Calculated properties

Compound & Space group & System & Theory & Remark & Result & lab value \\
\hline
AlGa2Sb2As & Cm & - & optB88-vdW & doubtful: it includes the strain energy of another functional's geometry & mixing energy relative to Ga2AlSb3 and Ga2AlAs3 in the Cm structure 18.55 meV per atom & - \\
Ga2Al2AsSb3 & Pm & - & PET-OMAD-S (machine-learned potential) & - & enthalpy of formation -0.17 eV per atom & - \\
Ti2GeSi3 & C2 & - & DFT-PBE & - & near-Fermi-level density of states (DOS, window half-width ≈ 0.2 eV) 0.371 states/eV per atom & - \\
Co2Sr2O5 & P4/mmm & neutral point defect Va_O (next to 2 Co), 36-site supercell & DFT-PBE & doubtful & cell spin magnetic moment 20.82 μB & - \\
Al2Ga4P3As3 & P1 & - & DFT-PBEsol & - & directionally averaged hole effective mass (harmonic mean) 0.189 m_0; G_H 45.86 GPa; Hill Young's modulus E_H 115.0 GPa; maximum zone-centre vibrational frequency of the computational cell 417.6 1/cm; Poisson's ratio (Voigt–Reuss–Hill average) 0.253; H_V (empirical estimate) 6.925 GPa & - \\
SnAgSc & P-62m & - & DFT-PBEsol & - & a-axis length 7.067 Å; unit-cell edge length c 4.300 Å; density 7.275 g/cc; ⟨d_NN⟩ 2.816 Å; mean separation ⟨d⟩ between silver and its 12 closest neighbors 3.077 Å & a = 7.082, c = 4.339 Å (X-ray diffraction) \\
Sn3Si5 & Amm2 & neutral point defect Va_Sn (next to 3 Si and 1 Sn), 32-site supercell & DFT-PBEsol & - & average outward displacement of the defect's nearest neighbors -0.611 Å; maximum host-atom displacement 2.035 Å & - \\
Co8GeSi7 & R3 & Au substituting for Co (site 4 of 4), 1 in 16 & DFT-PBE & doubtful: it includes the strain energy of another functional's geometry & substitutional energy 2.71 eV & - \\
LiNH2O3 & P21/c & - & DFT (r2SCAN) & doubtful & conduction-band effective mass 7.44 m_0 & - \\
cubic zinc telluride(110) & - & 4.4 Å slab & DFT-PBE & - & EA 3.07 eV & ZnTe (cubic, F-43m): electron affinity 3.5 eV \\
NiFe7 & Cmmm & neutral point defect Fe_Ni, supercell of 32 atoms, under nickel-rich conditions & DFT-PBEsol & - & formation enthalpy -0.25 eV & - \\
rock salt hafnium nitride & - & point defect S_N, 6.25% S-doped & DFT-PBE & - & a-axis length 4.594 Å; mean distance between the dopant and its 6 nearest neighbours 2.469 Å; change in average atomic volume 3.099 % & - \\